PBEsol predicts that Ta2NbN3 (space group P-6m2) has a mean density of states in a window of roughly ±0.2 eV centred on EF of 0.067 states/eV per atom, a Hill-averaged shear modulus GH of 248.4 GPa, an aggregate Young's modulus Y (VRH) of 604.6 GPa, a c11 of 652.9 GPa, a c12 of 216.7 GPa and a c13 of 157.4 GPa. PBEsol predicts that In2AlN2As (space group I-4m2) has a mean density of states in a window of roughly ±0.2 eV centred on EF of 0.121 states/eV per atom, a Hill-averaged shear modulus GH of 29.03 GPa, an aggregate Young's modulus Y (VRH) of 80.07 GPa, a c11 of 165.6 GPa, a c12 of 93.49 GPa and a c13 of 97.34 GPa. AM05 predicts that hcp Sc has a mean density of states in a window of roughly ±0.2 eV centred on EF of 1.965 states/eV per atom and an average electron speed at the Fermi level of 2.326 10⁵ m/s. WC gives WC-type ZrTe (+2.4% uniaxial deformation along [0001]) (remark: doubtful) a mean density of states in a window of roughly ±0.2 eV centred on EF of 0.150 states/eV per atom. AM05 gives NiAgCu2 (space group P4/mmm, no. 123) a mean density of states in a window of roughly ±0.2 eV centred on EF of 0.507 states/eV per atom and an average electron speed at the Fermi level of 4.794 10⁵ m/s. PBE+rVV10L gives cubic antiperovskite Ni3ZnN a mean density of states in a window of roughly ±0.2 eV centred on EF of 0.667 states/eV per atom. PBEsol gives rock-salt ZrN (space group Fm-3m) a mean density of states in a window of roughly ±0.2 eV centred on EF of 0.328 states/eV per atom, an average electron speed at the Fermi level of 10.30 10⁵ m/s, an intraband plasma frequency ωp (isotropic average) of 8.931 eV and a direction-averaged ρλ of 6.536 10⁻¹⁶ Ω m². In the lab, ZrN (Fm-3m) shows a plasma energy of 8.08 eV (film, Drude-Lorentz fit to a published dielectric function). LDA predicts that MgCu2Ge (space group Fm-3m, no. 225) (in the LiCu2Ge lattice) has a mean density of states in a window of roughly ±0.2 eV centred on EF of 0.188 states/eV per atom and an average electron speed at the Fermi level of 7.813 10⁵ m/s. MS2 predicts that WMo (space group P4/nmm, no. 129) has a mean density of states in a window of roughly ±0.2 eV centred on EF of 0.497 states/eV per atom. PBE+SOC predicts that Hf2Ge (space group I4/mcm, no. 140) (under biaxial strain of +1.5% in the (001) plane, other dimensions fixed) has a mean density of states in a window of roughly ±0.2 eV centred on EF of 0.410 states/eV per atom. PBE gives WC-type NbN (space group P-6m2) (+2% uniaxial strain along [11-20]) a mean density of states in a window of roughly ±0.2 eV centred on EF of 0.112 states/eV per atom, an E_strain of 6.440 meV per atom and a tension-positive uniaxial stress of 9.239 GPa. optB88-vdW predicts that RuCuAl4 (space group I422, no. 97) has a mean density of states in a window of roughly ±0.2 eV centred on EF of 0.517 states/eV per atom. rSCAN gives TiH2 (space group P42/mnm, no. 136) a mean density of states in a window of roughly ±0.2 eV centred on EF of 0.301 states/eV per atom. PBE gives PdTe2 (space group P-3m1) (at 0.5 GPa) a mean density of states in a window of roughly ±0.2 eV centred on EF of 0.496 states/eV per atom and an average electron speed at the Fermi level of 6.366 10⁵ m/s. r2SCAN predicts that hexagonal TaB2 has a mean density of states in a window of roughly ±0.2 eV centred on EF of 0.319 states/eV per atom, an average electron speed at the Fermi level of 9.082 10⁵ m/s, a Hill-averaged shear modulus GH of 211.3 GPa, an aggregate Young's modulus Y (VRH) of 518.5 GPa, a c11 of 627.3 GPa and a c12 of 147.1 GPa. When it is measured, the shear modulus is 228 GPa (powder) and the Young's modulus is 551 GPa. PBE+rVV10L gives AgAl4 (space group I4/mmm, no. 139) a mean density of states in a window of roughly ±0.2 eV centred on EF of 0.339 states/eV per atom. PBEsol predicts that Ba (space group Im-3m) (at 4.5 GPa) has a mean density of states in a window of roughly ±0.2 eV centred on EF of 1.220 states/eV per atom and an average electron speed at the Fermi level of 4.412 10⁵ m/s. PBEsol gives LaPd (space group Cmcm) a mean density of states in a window of roughly ±0.2 eV centred on EF of 0.752 states/eV per atom, an average electron speed at the Fermi level of 4.963 10⁵ m/s, a Hill-averaged shear modulus GH of 19.60 GPa, an aggregate Young's modulus Y (VRH) of 54.11 GPa, a Hill-averaged Poisson ratio of 0.380 and an aggregate compressional wave velocity VP of 3.492 km/s. PBE gives ZrRuPtSi2 (space group I-4m2) a mean density of states in a window of roughly ±0.2 eV centred on EF of 0.381 states/eV per atom. LDA predicts that NaAu (space group Fd-3m, no. 227) (in the NaIn lattice) has a mean density of states in a window of roughly ±0.2 eV centred on EF of 0.334 states/eV per atom and an average electron speed at the Fermi level of 7.040 10⁵ m/s. revPBE gives ZrTaC2 (space group P4/nmm, no. 129) a mean density of states in a window of roughly ±0.2 eV centred on EF of 0.231 states/eV per atom. revPBE predicts that RuCuTi2 (space group P4/mmm, no. 123) has a mean density of states in a window of roughly ±0.2 eV centred on EF of 0.943 states/eV per atom and an average electron speed at the Fermi level of 2.716 10⁵ m/s. PBEsol gives TaMo5Pt2 (space group P-4m2) a mean density of states in a window of roughly ±0.2 eV centred on EF of 1.082 states/eV per atom, a Hill-averaged shear modulus GH of 98.92 GPa, an aggregate Young's modulus Y (VRH) of 265.2 GPa, a c11 of 521.1 GPa, a c12 of 167.7 GPa and a c13 of 159.1 GPa. PBEsol predicts that HfPd2Al (space group Fm-3m) (on the lattice of HfCu2Al) has a mean density of states in a window of roughly ±0.2 eV centred on EF of 0.554 states/eV per atom and an average electron speed at the Fermi level of 4.633 10⁵ m/s. LDA (VWN) predicts that B2 ScAg (space group Pm-3m, no. 221) has a mean density of states in a window of roughly ±0.2 eV centred on EF of 0.860 states/eV per atom, an average electron speed at the Fermi level of 4.330 10⁵ m/s, an intraband plasma frequency ωp (isotropic average) of 4.915 eV and a direction-averaged ρλ of 10.49 10⁻¹⁶ Ω m². PBE predicts that Ta2Si (space group I4/mcm, no. 140) has a mean density of states in a window of roughly ±0.2 eV centred on EF of 0.545 states/eV per atom. PBEsol predicts that C15 TaV2 (space group Fd-3m, no. 227) has a mean density of states in a window of roughly ±0.2 eV centred on EF of 1.292 states/eV per atom, a Hill-averaged shear modulus GH of 40.57 GPa, an aggregate Young's modulus Y (VRH) of 114.4 GPa, a c11 of 278.1 GPa, a c12 of 179.7 GPa and a c44 of 35.65 GPa. Measurements on it find a shear modulus of 47.8 GPa (10 K, resonant ultrasound spectroscopy). Measurements on TaV2 (alloy, Im-3m) find a Young's modulus of 143.8 GPa (295 K, resonant ultrasound spectroscopy). PBEsol predicts that Ga3PBi2 (space group I-4m2, no. 119) (remark: doubtful) has a mean density of states in a window of roughly ±0.2 eV centred on EF of 0.093 states/eV per atom. r2SCAN gives hexagonal WN (space group P-6m2, no. 187) a mean density of states in a window of roughly ±0.2 eV centred on EF of 0.483 states/eV per atom and an average electron speed at the Fermi level of 7.451 10⁵ m/s. WC predicts that CrB-type NiB (under biaxial strain of -2.4% in the (100) plane, other dimensions fixed) has a mean density of states in a window of roughly ±0.2 eV centred on EF of 0.269 states/eV per atom and an average electron speed at the Fermi level of 4.606 10⁵ m/s. PBEsol gives TiAl (space group Pnma) a mean density of states in a window of roughly ±0.2 eV centred on EF of 0.630 states/eV per atom. AM05 predicts that Pd3Cu3Sn2 (space group P-6m2, no. 187) has a mean density of states in a window of roughly ±0.2 eV centred on EF of 0.407 states/eV per atom.